crystal & space group & system & theory & remark & result & measured \\
\hline
B8 Cr1 Mn1 & C2/m, No. 12 & under uniaxial strain of +2.4% in the [100] direction & DFT (PBE) & - & longest distance from B to its first shell of neighbours 2.235 Å; mean transverse strain -0.517 % & - \\
10H-zinc sulphide & P6$_{3}$mc, No. 186 & biaxially strained by +1.6% in the (0001) plane & DFT (r2SCAN) & - & volume 20.0 Å³/atom & unstrained ZnS (10-layer polytype, P63mc): volume = 19.76 Å³/atom (diffraction) \\
Hf1 N3 V1 Zr1 & P-3m1, No. 164 & P-3m1-ordered, unlike-pair fraction 0% & DFT (PBE) & - & density 9.213 g/cm³; mean distance to the nearest neighbour 2.193 Å; lattice constant a 3.163 Å; lattice constant c 15.09 Å & - \\
Mo1 V3 W4 Zr2 & Cmm2, No. 35 & - & DFT (r2SCAN) & - & volume 16.1 Å³/atom & - \\
Ga4 Se7 Sn1 & Pc, No. 7 & under uniaxial strain of -0.5% in the [001] direction & GLLB-SC & - & theoretical band gap 2.76 eV & unstrained Ga4 Se7 Sn1 (monoclinic, Pc): band gap = 2.55 eV (single crystal) \\
CsCl-type RhIn & Pm-3m, No. 221 & - & DFT (PBE) & - & bulk modulus 151 GPa & - \\
Cr2 N5 Nb2 Zr1 & Imm2, No. 44 & - & DFT (r2SCAN) & not the ground state; doubtful: differences from other cells or methods may come from unequal k-meshes, smearings or other settings & largest spin moment on one atom 2.420 μB & - \\
Ba1 Ca1 Ge2 Zn2 & P-6m2, No. 187 & - & DFT (PBE) & - & bulk modulus 43 GPa & - \\
In5 P2 Sb3 & R3m, No. 160 & biaxially strained by -0.75% in the (11-20) plane & DFT (PBEsol) & - & energy relative to the unstrained cell 1.001 meV/atom; mean in-plane stress, positive in tension -0.703 GPa & - \\
C1 In1 Y3 & Pm-3m, No. 221 & biaxially strained by +1.2% in the (110) plane & DFT (r2SCAN) & - & volume 24.3 Å³/atom & - \\
Mo1 Ta3 & P4/mmm, No. 123 & biaxially strained by -2.25% in the (001) plane & DFT (LDA) & - & volume 16.3 Å³/atom & - \\
SiGe & Cm & - & DFT (PBE) & - & volume 22.0 Å³/atom & - \\